DFT results

At the PBEsol level, Ir2P (Fm-3m) shows an incompressibility of 308 GPa. In experiments on it, the bulk modulus is 306 GPa (cubic anti-fluorite (CaF2-type), 300 K, synchrotron powder XRD in diamond anvil cell). At the PBE level, InAlS3 (P6_3/mmc) shows an incompressibility of 78 GPa. At the PBE level, AuCu3-type YSn3 (Pm-3m) shows an incompressibility of 57 GPa. According to LDA, tetragonal copper(I) tetraiodomercurate(II) has an incompressibility of 36 GPa. According to PBE, rhombohedral LaAlO3 (R-3c) has an incompressibility of 181 GPa. Experiment gives it a bulk modulus of 195.8 GPa (average of Carpenter et al.'s measured elastic constants). At the PET-OMat-S (machine-learned potential) level, Fe7Co6Ni (P2/m) shows an incompressibility of 172 GPa. According to PET-MAD-S 1.6 (machine-learned potential), CsCl-type lanthanum monotelluride has an incompressibility of 53 GPa. In experiments on LaTe (Fm-3m), the bulk modulus is 60.6 GPa. According to PET-OMat-S+D3(BJ) (machine-learned potential), cubic potassium hexabromostannate has an incompressibility of 15 GPa. Experiment gives K2SnBr6 (phase not stated) a bulk modulus of 12.5 GPa. At the PET-OMAD-S (machine-learned potential) level, Zr3Si3N8 (R3) shows an incompressibility of 157 GPa. At the PBE level, ordered Ga0.625Sc0.375N (P3m1) shows an incompressibility of 152 GPa. At the PBEsol level, SnS2 (I-42d) shows an incompressibility of 12 GPa. Experimentally, SnS2 (P-3m1) has a bulk modulus of 27.9 GPa. According to optB88-vdW, Rb2Sn2O5 (P4/mmm) has an incompressibility of 73 GPa. At the PBEsol level, LuIn2AlO6 (R3) shows an incompressibility of 170 GPa. At the r2SCAN level, Ca2Sb (I4/mmm) (cell parameters taken from La2Sb) shows an incompressibility of 26 GPa. At the PET-OMat-S (machine-learned potential) level, TiNb4Ru5 (P4/mmm) shows an incompressibility of 222 GPa. At the MACE-MPA-0 (machine-learned potential) level, YScMn2O6 (P-3m1) (remark: not the ground state) shows an incompressibility of 156 GPa.